Selenium at the oxygen position (next to 1 Ti) in Ruddlesden-Popper Sr₂TiO₄ (12.5% Se doping) was studied in DFT (LDA), where its theoretical widest gap near the Fermi level equals 1.727 eV and its theoretical gap between filled and empty levels equals 1.727 eV. Experiment gives undoped Sr2TiO4 (I4/mmm) a band gap of 3.25 eV (powder, photoelectrochemical photocurrent spectrum).